Simulation summary

monoclinic Ni₂Ga₂O₅ in C2/m; r2SCAN; largest atomic moment: 1.59 μB; magnetisation: 0.00 T; lead of parallel spins over the best other order: -112 meV per magnetic atom
rhombohedral TlBiSe₂ (thallium bismuth diselenide) in R3̄m; optB86b-vdW; energy of formation: -0.44 eV per atom
orthorhombic Sr₃Fe₂O₅ in Immm; r2SCAN+U; largest atomic moment: 3.37 μB; magnetisation: 0.00 T; lead of parallel spins over the best other order: -105 meV per magnetic atom [measured: ordered moment = 2.76 μB (for Fe, at 1.4 K, by neutron diffraction, on a powder)]
orthorhombic Ca₃Mg₂N₂F₄ in Immm, nonmagnetic calculation; r2SCAN; density: 2.94 g/cm³; cohesive energy: 4.81 eV/atom